With PBEsol, we obtain for ZrO2 (polar orthorhombic, Pca2_1) with Y on 6.25% of cation sites and O-site vacancies of which 1.56% of O sites are compensating and 3.12% uncompensated (zero stress, one Zr30Y2O61 special quasirandom structure (SQS)) (remark: not checked against measurements) a lattice parameter a of 5.252 Å, a b-axis lattice parameter of 5.059 Å and a c-axis lattice parameter of 5.086 Å.
With r²SCAN, we obtain for wurtzite-structure GaN (fully relaxed cell) a lattice parameter a of 3.184 Å and a c-axis lattice parameter of 5.185 Å.
Calculations on polar orthorhombic (Pca21) HfO2 ((111) film at -1% biaxial strain) with LDA (remark: not checked against measurements) yield a lattice parameter a of 5.159 Å, a b-axis lattice parameter of 4.959 Å and a c-axis lattice parameter of 4.981 Å.
With PBEsol, we obtain for CaCu2Si2 (I4/mmm) a lattice parameter a of 4.0058 Å and a c-axis lattice parameter of 9.8046 Å. As measured, it has a = 4.04, c = 10 Å.
With HSE06, we obtain for wurtzite AlN co-doped with Be (4.17% of cation sites) and Zr (4.17% of cation sites) (zero stress, one Al44Be2Zr2N48 special quasirandom structure (SQS)) (remark: not checked against measurements) a lattice parameter a of 3.119 Å and a c-axis lattice parameter of 4.963 Å.
With r2SCAN+rVV10, we obtain for wurtzite GaN co-doped with Ca (8.33% of cation sites) and Si (8.33% of cation sites) ((0001) film, +2% epitaxial strain, one Ga40Ca4Si4N48 SQS supercell) (remark: not checked against measurements) a lattice parameter a of 3.265 Å and a c-axis lattice parameter of 5.147 Å.
Calculations on polar orthorhombic (Pca21) HfO2 with Y on 6.25% of the cation sites and compensating vacancies on 1.56% of the O sites ((001) film, 0% epitaxial strain, one Hf30Y2O63 SQS supercell) with LDA (remark: not checked against measurements) yield a lattice parameter a of 5.194 Å, a b-axis lattice parameter of 4.993 Å and a c-axis lattice parameter of 5.026 Å.
With r²SCAN, we obtain for cubic Laves phase SrPd2 a lattice parameter a of 7.857 Å. Measurements on it find a = 7.81 Å (MgCu2 type).